When substitutional Al on the Hg site in coloradoite (mercury telluride) (1-in-16 replacement) is calculated with MACE-MPA-0 (machine-learned potential), the substitution energy is -0.34 eV.
When a neutral O-site vacancy (2-fold site) in thortveitite-type manganese pyrovanadate (simulation box of 33 atoms) is calculated with RPBE (remark: not the ground state), the total spin magnetic moment of the cell is 32 μB and the largest atomic spin magnetic moment is 4.326 μB.
When the (110) face of Al2AgCo [P4/mmm, #123] (4.0 Å thin film) is calculated with vdW-DF-C09, the density of states within about 0.2 eV of the Fermi energy is 0.710 states/eV per atom and the largest atomic spin magnetic moment is 0.179 μB.
We ran PBE+D3(BJ) on a sheet of In2SeS [P-3m1] (3 layers) (remark: doubtful) and found that its ionization potential (IP) is 5.85 eV.
When TaVS5 [Pmm2] is calculated with DFT-PBE, the theoretical E_gap is 0.00 eV.
When a two-dimensional crystal of BiSbTe3 [R3m, #160] (1-layer) is calculated with PBE0@PBE, the theoretical E_gap is 1.77 eV.
When the (001) face of α-cristobalite silica [P41212, #92] (7.0 Å thin film) is calculated with DFT-PBEsol, the electron affinity is 4.51 eV. Experiment gives SiO2 (amorphous) an electron affinity of 0.9 eV (300 K, approximate).
When Hg2SO4 [P2/c] is calculated with r2SCAN+D3(BJ), the unit-cell edge length a is 6.336 angstrom, the cell parameter along the b axis is 4.389 angstrom, the lattice parameter c is 8.367 angstrom, the theoretical density is 7.102 g/cm3, the mean nearest-neighbor separation is 1.688 angstrom and the cell angle beta (conventional cell) is 92.41 degrees. Experiment gives Hg2SO4 (P2/c) a = 6.28, b = 4.427, c = 8.367 Å (X-ray diffraction, on the paper's own axes).
When a neutral P-site vacancy in a sheet of WCu2P2Cl2 (simulation box of 28 atoms) is calculated with r2SCAN+rVV10, the theoretical widest DOS gap near the Fermi level E_F is 0.381 eV and the theoretical E_LUMO − E_HOMO is 0.381 eV.
We ran DFT-PBEsol on the (11-20) face of ZnMgO2 [P3m1, #156] (9.8 Å thin film) and found that its electron affinity is 3.66 eV.
When the (010) surface of MgCd2HgSe4 [Cm] (10.7 Å film) is calculated with WC, the electron affinity is 4.45 eV.
When orthorhombic NiTiSi is calculated with PW91, the density of states within about 0.4 eV of the Fermi energy is 0.553 states/eV per atom.